## O'3-NiNaO2, transition: Néel
HSE06 fit to orders results
Curie-Weiss temperature from HSE06 energy mapping: 0.0 K
measured: Curie-Weiss temperature 36 K (from the magnetic susceptibility, on a powder)

## Cu5O2(AsO4)2 (P-1), transition: Néel
HSE06 fit to orders results
Curie-Weiss temperature from HSE06 energy mapping: -14 K